Simulation summary

K4Zn3CdO6 in P1 | DFT-PBEsol | mean separation ⟨d⟩ between zinc and its 4 closest neighbors: 2.002 Å
Al₂Ga₂N₃As in No. 156 | LAK | density of electronic states g(E) within roughly 0.4 eV on either side of the Fermi level: 0.100 states/eV per atom
In2GaP3 in Imm2 | DFT-PBEsol | computed widest band gap in the vicinity of the Fermi level: 0.809 eV | computed energy gap between occupied and unoccupied states: 0.809 eV
Nb₃Ga₃N₈ in No. 174 | DFT (LDA) (remark: doubtful) | computed widest band gap in the vicinity of the Fermi level: 0.516 eV | computed energy gap between occupied and unoccupied states: 0.516 eV
W₂S₃Se in No. 6 | PBE+D3(BJ) | enthalpy of formation: -0.85 eV/atom
Mo₂WNbS₈ in No. 156, neutral S vacancy (V(S)) (site 5 of 8), 36-atom cell | rev-vdW-DF2 (remark: doubtful) | density of electronic states g(E) within roughly 0.4 eV on either side of the Fermi level: 0.237 states/eV per atom
alpha-TiCl₃ in No. 148, ultrathin sheet, 2 layers | WC | magnetic moment per atom: 0.25 μB/atom
rhombohedral BN, ultrathin sheet, 3 layers | HSE06@PBE | computed band gap: 5.58 eV; vs measured: BN (R3m): optical gap = 6.15 eV (film, 1 layer, 4 K, deep-UV reflectance contrast)
(110) Hg₂SSe surface in No. 26, 11.0 Å film | PET-MAD-S 1.6 (machine-learned potential) | E_surf: 0.18 J/m2
VTiGe₂Si₂ in No. 5 | revPBE (remark: doubtful: it includes the strain energy of another functional's geometry) | enthalpy of formation: -0.30 eV/atom
InGaNAs in P3m1 | RPBE+D3 | density of electronic states g(E) within roughly 0.2 eV on either side of the Fermi level: 0.102 states/eV per atom
(001) AlScO₃ surface in No. 12, 6.4 Å film | DFT-PBE | mean NN distance: 1.931 Å | height difference between the highest and lowest nuclei in the film: 4.187 Å | minimum nearest-neighbour distance: 1.822 Å
cotunnite (PbCl₂) in No. 62, (100) slab, 7.5 Å film | optB86b-vdW (remark: doubtful: it includes the strain energy of another functional's geometry) | E_surf: 0.62 J/m2
Mo2S3Se in Pmn21, neutral Mo vacancy (next to 3 S and 3 Se), 24-atom cell, from the pure elements | PBE+D3(BJ) | E_f: 5.83 eV
(101̄0) WN surface in No. 194, 7.3 Å film | PET-MAD-S 1.6 (machine-learned potential) | E_surf: 0.99 J/m2
(001) TiGeSi surface in No. 15, 10.9 Å film | RPBE (remark: doubtful: it includes the strain energy of another functional's geometry) | E_surf: 1.46 J/m2
WTiO₄ in No. 113 | DFT-PBEsol | computed band gap: 0.00 eV
fluorite-type CoSi₂ | DFT-r2SCAN | enthalpy of formation: -0.41 eV/atom; vs measured: formation enthalpy = -24.6 kcal/mol (298 K)
HgZnS2 in R3m, neutral S vacancy (next to 3 Hg and 1 Zn), 28-atom cell | DFT-r2SCAN | computed widest band gap in the vicinity of the Fermi level: 1.788 eV | computed energy gap between occupied and unoccupied states: 1.788 eV
W7Mo in C2/m, neutral H interstitial, 32-atom cell, Mo-rich | PET-OMAD-S (machine-learned potential) | E_f: 0.72 eV
(112̄0) YSc₂ surface in No. 166, 8.4 Å film | DFT-PBEsol | density of electronic states g(E) within roughly 0.2 eV on either side of the Fermi level: 2.066 states/eV per atom
AgBS2 in I-42d, Pb substituting for Ag, 12.5% Pb | DFT-PBE | a: 5.610 Å | length of lattice vector c: 8.509 Å | average distance from the impurity site to the 4 nearest atoms: 2.761 Å | relative change in volume per atom: 2.217 %
Sn₃GeSi₂N₈ in No. 6, neutral Sn vacancy (V(Sn)) (site 2 of 3), 28-atom cell | DFT-PBEsol | total spin moment per cell: 4.001 μB
(010) NiPtGe₂ surface in No. 31, 16.7 Å film | RPBE | work function φ: 4.36 eV
(001) Au surface, 10.2 Å film | DFT-PBE | density of electronic states g(E) within roughly 0.2 eV on either side of the Fermi level: 0.265 states/eV per atom
Ba3Hf2SnO9 in P-3m1, N substituting for O (next to 2 Hf), 1 in 18 | DFT-PBE | total spin moment per cell: 1 μB | max. atomic spin moment ms: 0.499 μB
VTi₃O₈ in No. 8 | B3LYP | max. atomic spin moment ms: 0.981 μB
(100) TaTiGe₂Si₂ surface in No. 5, 8.5 Å film | DFT-r2SCAN | work function φ: 4.27 eV
PtRbCsI₆ in No. 216 | PET-MAD-S 1.6 (machine-learned potential) | isotropic shear modulus μ (Hill approximation): 6.17 GPa | E_Hill: 15.39 GPa | highest Γ-point phonon frequency of the simulation cell: 180.0 cm^-1 | ΔE_mix vs. Fm3̄m Rb₂PtI₆ and Fm3̄m Cs₂PtI₆: 0.717 meV atom⁻¹ | Voigt-Reuss-Hill Poisson ratio ν_VRH: 0.246 | longitudinal wave speed cL in a polycrystal: 1.872 km/s
SnCdMg₂O₄ in No. 6, Ag at the Mg position (Ag(Mg)) (site 1 of 2), 1 in 8 | MS2 (remark: doubtful) | total spin moment per cell: 0.479 μB | max. atomic spin moment ms: 0.062 μB
BiAgK₂ in No. 63, neutral Bi vacancy (V(Bi)), 32-atom cell | PBE+D3(BJ) (remark: doubtful) | total spin moment per cell: 0.488 μB | max. atomic spin moment ms: 0.037 μB
SnSiO4 in Cmmm | PBE0@PBE | computed band gap: 4.85 eV